cristobalite-like GeSe2 in No. 122 by HSE06+D3 => computed lowest direct bandgap 2.69 eV, computed energy gap including spin-orbit interaction 2.10 eV, density 5.00 g/cm³, ΔE vs. competing phases -36 meV per atom [expt.: GeSe2 (P21/c): band gap 2.74 eV (at an unstated temperature); GeSe2 (amorphous): optical gap 2.1 eV (298 K); GeSe2 (layered, α-GeS2 type, P21/c): density 4.39 g/cm³]